cotunnite (PbCl2), (010) facet, 4.5 Å thick film; PBEsol; CBM depth below vacuum: 4.02 eV
naquite (FeSi); HSE06 (remark: doubtful: the step to a band edge, which was taken from another method's bands, may not hold here); calculated smallest valence-to-conduction band gap at the same k-point: 1.434 eV [experiment: smallest direct gap 0.07 eV (cubic FeSi (B20), single crystal, 7 K, spectroscopic ellipsometry)]
Al2CoRu (P4/mmm); PBE (remark: doubtful); D(E) averaged from about 0.4 eV below to about 0.4 eV above EF: 0.572 states/eV per atom
SrSnP(100) surface (P4/nmm), 8.6 Å thick film; LDA (remark: doubtful: it includes the strain energy of another functional's geometry); surface formation energy: 0.90 J m-2
SnGeSSe (R3m); GLLB-SC; effective mass of electrons: 0.30 m_e
SnGe3Se4 (Pm-3m); rev-vdW-DF2; calculated band gap: 0.00 eV
CoCu (P63/mmc), Fe_{Cu}, 1 in every 18 substituted; PBEsol; energy of substitution: -0.10 eV
CoNi3O4 (Cmmm), Ga_{Co}, 1 in every 4 substituted; r²SCAN; D(E) averaged from about 0.4 eV below to about 0.4 eV above EF: 0.265 states/eV per atom; spin polarization near the Fermi level: -99.78 %; net spin magnetization integrated over the cell: 32 Bohr magnetons; highest spin moment of any atom: 2.442 Bohr magnetons
Pt(001) surface, 9.9 Å thick film; PBE; work function: 5.70 eV [experiment: Pt (fcc (A1), Fm-3m): work function 5.3 eV (thermionic)]
In2SeS (P3m1), sheet, 1 layer; optB88-vdW (remark: doubtful); ionization potential: 6.30 eV
TiSnSe4 (Pmn21), two-dimensional crystal, N = 4 layers; rVV10; D(E) averaged from about 0.2 eV below to about 0.2 eV above EF: 0.326 states/eV per atom
Mn2RuPtP2(100) surface (Pmn21), 3.6 Å thick film; r²SCAN; net spin moment: 1.36 Bohr magnetons per atom
4H-SiC, neutral C_{i}, 72-atom supercell; HSE06; calculated electronic gap between occupied and empty levels: 1.177 eV; net spin magnetization integrated over the cell: 2 Bohr magnetons; highest spin moment of any atom: 0.235 Bohr magnetons
Fe2Co6PdPtNi6 (I4mm); AM05 (remark: doubtful: it includes the strain energy of another functional's geometry); ΔH_mix relative to FeCo3PtNi3 (P4mm) and FeCo3PdNi3 (P4mm): -2.050 meV per atom
HfZrO4(100) surface (Pmmn), 7.1 Å thick film; HSE06@PBE; ionization potential: 7.02 eV
Ta2WMo3C3N3 (P31m); PBEsol; enthalpy of formation: -0.50 eV atom⁻¹
HfO2(100) surface (Pca21), 10.5 Å thick film; PW91; ionization potential: 6.98 eV
rock-salt HfN(001) surface, 13.6 Å thick film; PBE (remark: doubtful: it includes the strain energy of another functional's geometry); surface formation energy: 1.38 J m-2
CaMn2Se4 (Fd-3m); PBEsol (remark: not the ground state); D(E) averaged from about 0.4 eV below to about 0.4 eV above EF: 0.532 states/eV per atom; spin polarization near the Fermi level: 73.80 %; highest spin moment of any atom: 3.768 Bohr magnetons
2H-SnS2 (P-3m1), sheet, 1 layer; PBEsol+D3; ionization potential: 6.69 eV [experiment: SnS2 (P-3m1): ionisation energy 6.44 eV (single crystal, 300 K, slight surface contamination, possible band bending, XPS)]
Na2MgCl4(100) surface (Pbam), 13.7 Å thick film; PBEsol; average nearest-neighbor distance: 2.550 Å; film thickness measured between the outermost atomic centers: 13.31 Å; separation of the closest pair of atoms: 2.380 Å
KLaTi2O6 (Cm), Hf_{Ti} (site 2 of 2), 1 in every 6 substituted; rSCAN (remark: doubtful: it includes the strain energy of another functional's geometry); energy of substitution: -1.22 eV
InGaSSe (P3m1), two-dimensional crystal, N = 4 layers; PBE+D3 (remark: doubtful); CBM depth below vacuum: 5.47 eV
TaP(11-20) surface (P-6m2), 9.9 Å thick film; PBEsol; work function: 4.19 eV
Ni, (10-10) film, about 9 Å thick, with Pt for the outermost Ni; PBE; work function: 5.46 eV
Sb4S3Te3 (Cm), two-dimensional crystal, 1L nanosheet; PBE+D3(BJ) (remark: doubtful); CBM depth below vacuum: 3.98 eV
GeC3Si16 (P1); PBE; D(E) averaged from about 0.4 eV below to about 0.4 eV above EF: 0.063 states/eV per atom; ΔH_mix relative to GeSi4 (Cm) and CSi4 (Cm): 37.68 meV per atom
LuYO3(11-20) surface (P3m1), 7.2 Å thick film; HSE06@PBE; calculated band gap: 4.34 eV
SnC (P63mc); PBE; unit-cell parameter a: 3.595 Å; cell length c: 17.62 Å
AgIn, (100) film, about 7 Å thick (on the ordered crystal's own axes); LDA; work function: 4.52 eV
PbBrI (R3m), two-dimensional crystal, 1L nanosheet; vdW-DF-cx; calculated smallest valence-to-conduction band gap at the same k-point: 3.056 eV
VOCl (Pmmn), two-dimensional crystal, N = 2 layers; LDA; calculated band gap: 0.00 eV [experiment: bulk VOCl (Pmmn): band gap 2.0 eV (bulk)]